Simulation summary

* SbAs in R3m, no. 160: rev-vdW-DF2 lattice parameter along the a axis 4.090 Å, c 10.906 Å [observed: a = 4.066, c = 10.889 Å (single crystal, 295 K, single-crystal X-ray diffraction)]
* Cu$_2$CoSnS$_4$ in I$\bar{4}$2m, no. 121: r2SCAN, harmonic (remark: without LO-TO splitting) highest optical phonon frequency at Γ 343 cm⁻¹
* B2 LaAg: revPBE+D3 C33 63.7 GPa, C44 27.3 GPa, C66 27.3 GPa [observed: C44 = 20.9 GPa (270 K, elastic constant measurement)]
* Li$_2$In$_2$SiS$_6$ in Cc, no. 9, r²SCAN-relaxed geometry: G₀W₀@PBE calculated electronic band gap 3.62 eV [observed: band gap = 3.61 eV]
* spinel HgCr$_2$S$_4$: PBE0 lattice parameter along the a axis 10.283 Å [observed: a = 10.256 Å (normal cubic spinel, 300 K, powder XRD)]
* C14 Laves phase TaFe$_2$: BEEF-vdW magnetic moment per atom 0.35 μB/atom
* kagome Fe3Sn2 in R-3m: BLYP V/N 17.4 Å³ per atom
* Ba2CuTeO6 in C2/m: BLYP (remark: it relaxed far from the starting structure; the highest of several in any direction) ω$_{LO}$(Γ) 621 cm⁻¹
* chalcostibite CuSbS$_2$: BLYP ΔE$_f$ -0.25 eV atom⁻¹ [observed: formation enthalpy = -127 kJ/mol (at 298 K, by electromotive force measurements)]
* Ir3Ge7-type Mo$_3$Sb$_7$: r2SCAN0 spin moment at the Mo site 0.48 μB
* Heusler Ni$_2$VGa: optB86b-vdW lattice parameter along the a axis 5.762 Å [observed: a = 5.806 Å (diffraction)]
* Ti3SiC2 in P63/mmc: vdW-DF-cx compression modulus 194 GPa [observed: bulk modulus = 206 GPa (diamond-anvil cell XRD)]